{"formula": "SrPbPI", "case": "sheet", "xc": "r2SCAN+rVV10", "remark": "doubtful", "ionization energy [eV]": 6.39}
{"formula": "Li2SrTa2O7", "sg": "I4/mmm", "xc": "DFT (LDA)", "volume [Å³/atom]": 11.5, "expt.": "volume 11.83 Å³/atom (diffraction)"}
{"formula": "Zr2TaNbN4", "sg": "Cm, no. 8", "case": "1/1 superlattice", "xc": "DFT-PBEsol", "volume [Å³/atom]": 11.1}
{"formula": "Li2CuGe", "sg": "F-43m, no. 216", "xc": "MACE-MPA-0 (machine-learned potential)", "volume [Å³/atom]": 13.4}
{"formula": "gallium selenide", "case": "isolated sheet, two monolayers in the same orientation, selenium above gallium", "xc": "DFT (LDA)", "ionization energy [eV]": 5.64}
{"formula": "InAlN2", "sg": "P3m1, no. 156", "xc": "DFT (LDA)", "calculated band gap [eV]": 1.07, "expt.": "Al0.5In0.5N (alloy, wurtzite, P63mc): optical gap 2.56 eV (film, sputtered on sapphire, degenerate n-type 10^20-10^21 cm-3, Burstein-Moss shifted)"}
{"formula": "Zr4S4SeTe3", "sg": "Cm, no. 8", "xc": "PBE+SOC", "density of states within about 0.4 eV of the Fermi level [states/eV per atom]": 0.210}
{"formula": "AlGaNP", "sg": "Pc, no. 7", "case": "2/2 superlattice", "xc": "DFT-PBE", "energy of formation [eV/atom]": -0.43}